Computed values

PBE+D3(BJ) run on orthorhombic TiPBr (space group Pmmn), ultrathin sheet, 1 ML finished: ΔH_f = -0.95 eV atom⁻¹
MACE-MPA-0 (machine-learned potential) run on rutile-type rhodium dioxide finished: ΔH_f = -0.94 eV atom⁻¹; vs lab value: formation enthalpy = -245 kJ/mol (extrapolated from measurements at 850 to 1,050 K, at 298 K, from a solid-state electrochemical cell's emf)
r²SCAN+rVV10 run on Mo₃SeS₅, ultrathin sheet (remark: doubtful: it includes the strain energy of another functional's geometry) finished: ΔH_f = -0.94 eV atom⁻¹
rev-vdW-DF2 run on monoclinic Nb₃Se₅S (space group Cm) finished: ΔH_f = -0.92 eV atom⁻¹
LDA run on orthorhombic MoWSTe₃ (space group Pmc2₁) (remark: doubtful: it includes the strain energy of another functional's geometry) finished: ΔH_f = -0.39 eV atom⁻¹
SevenNet-l3i5 (machine-learned potential) run on LaLu3O4Cl4 (space group I4mm) (remark: doubtful: it relaxed to a cell whose proportions differ from the given one's by over 8%) finished: ΔH_f = -3.09 eV atom⁻¹
rVV10 run on monoclinic ordered GeS₀.₂₅Te₀.₇₅ (space group Pm) finished: ΔH_f = -0.16 eV atom⁻¹
PET-OMat-S (machine-learned potential) run on orthorhombic NiFeB (space group Ima2) finished: ΔH_f = -0.24 eV atom⁻¹
LDA run on cubic CdGeFe₄O₈ (space group F4̄3m) finished: ΔH_f = -1.36 eV atom⁻¹
r2SCAN run on trigonal SnO₂ (tin dioxide) (space group P3₁21) finished: ΔH_f = -1.45 eV atom⁻¹; vs lab value: SnO2 (cassiterite, P42/mnm): formation enthalpy = -580.8 kJ/mol, or -2.007 eV/atom (298 K)
PBE run on orthorhombic Ga₃As₂Sb (space group Imm2) (remark: doubtful: it includes the strain energy of another functional's geometry) finished: ΔH_f = -0.26 eV atom⁻¹
PBEsol run on monoclinic Tl₃AsSe₂S (space group Cm) finished: ΔH_f = -0.27 eV atom⁻¹
LDA run on hexagonal Ti₆BGaSi (space group P6̄) (remark: doubtful: it includes the strain energy of another functional's geometry) finished: ΔH_f = -0.59 eV atom⁻¹
PET-OMat-S (machine-learned potential) run on tetragonal Al₂NiCo (space group P4/mmm) finished: ΔH_f = -0.62 eV atom⁻¹
revPBE+D3(BJ) run on trigonal Ga₆TeS₂Se₃ (space group P321) (remark: doubtful: it includes the strain energy of another functional's geometry) finished: ΔH_f = -0.57 eV atom⁻¹
PET-OMat-S (machine-learned potential) run on MgZnSi2N4 (space group Pc) finished: ΔH_f = -1.04 eV atom⁻¹
PBE run on ordered Cd₀.₅Zn₀.₅Cl₂, ultrathin sheet finished: ΔH_f = -1.10 eV atom⁻¹
MACE-MPA-0 (machine-learned potential) run on orthorhombic Sn₂Rh₃La₃Sb (space group Amm2) finished: ΔH_f = -0.94 eV atom⁻¹
PBE+D3(BJ) run on ε-InSe (space group P-6m2) finished: ΔH_f = -0.49 eV atom⁻¹; vs lab value: InSe (phase not stated): formation enthalpy = -120 kJ/mol
PBEsol run on orthorhombic Sn₂Li₇ (space group Cmmm) finished: ΔH_f = -0.40 eV atom⁻¹; vs lab value: formation enthalpy = -360.9 kJ/mol, or -0.4156 eV/atom (powder, calorimetry)
PET-MAD-S 1.6 (machine-learned potential) run on trigonal WTiC (space group P3m1) finished: ΔH_f = -0.58 eV atom⁻¹
PET-OMAD-S+D3(BJ) (machine-learned potential) run on trigonal Sn₃Mg₄SiN₈ (space group P3m1) finished: ΔH_f = -0.60 eV atom⁻¹
r2SCAN run on tetragonal Ti₄CaSrBa₂O₁₂ (space group I4/mmm) (remark: doubtful: it includes the strain energy of another functional's geometry) finished: ΔH_f = -3.41 eV atom⁻¹
PBEsol run on rhombohedral Ca₂N (dicalcium nitride) (space group R3̄m) finished: ΔH_f = -0.86 eV atom⁻¹
r2SCAN run on tetragonal Ta₂Si₃C₅ (space group I4̄m2) (remark: doubtful: it includes the strain energy of another functional's geometry) finished: ΔH_f = 0.04 eV atom⁻¹
MACE-MPA-0 (machine-learned potential) run on Cs2BrCl (space group R-3m) finished: ΔH_f = -1.99 eV atom⁻¹
LDA run on monoclinic ordered Ge₀.₁Si₀.₉ (space group Cm) finished: ΔH_f = 0.00 eV atom⁻¹
MACE-MPA-0 (machine-learned potential) run on monoclinic Zn₂MgO₃ (space group Cm) finished: ΔH_f = -1.97 eV atom⁻¹
PET-MAD-S 1.6 (machine-learned potential) run on CdZn4S4Se (space group R3m) finished: ΔH_f = -0.93 eV atom⁻¹
PBEsol run on Ni3Sn-type InTi₃ finished: ΔH_f = -0.18 eV atom⁻¹
LDA run on Pt4Ag4Mg3Pb (space group Pmm2) finished: ΔH_f = -0.24 eV atom⁻¹
BLYP run on δ-hafnium nitride (remark: doubtful: it includes the strain energy of another functional's geometry) finished: ΔH_f = -1.81 eV atom⁻¹; vs lab value: formation enthalpy = -373.6 kJ/mol (cubic, 298 K)